At the DFT (r2SCAN) level, TaW3 [Immm] shows an energy of formation of -0.1 eV/atom.
At the r²SCAN+U level, BaMoO4 [Pnma] (remark: without LO-TO splitting) shows a top optical phonon of 928 cm-1. As measured, BaMoO4 (I41/a) has a highest zone-centre phonon of 892 cm⁻¹ (spontaneous Raman).
At the r²SCAN+rVV10 level, 1T-platinum disulphide [P-3m1] shows a volume of 19 Å³/atom. Experimentally, it has a volume of 18.26 Å³/atom (diffraction).
At the DFT (PBEsol) level, Pt2AgHg2 [I4/mmm] shows an energy of formation of 0.1 eV/atom.
At the r²SCAN+rVV10 level, the (001) Bi6N8O32RhTh surface [Cm] shows a surface energy of 0.1 J/m2.
At the DFT (r2SCAN) level, Ca5In2Te6 [R-3m] shows a bulk modulus of 30 GPa.
At the DFT (r2SCAN) level, the (110) surface of ScHfN2 [P4/mmm] shows a surface energy of 1.6 J/m2.
At the r²SCAN+U level, rhodium orthovanadate (RhVO4) [P2/c] shows a net moment of 0.0 μB/atom.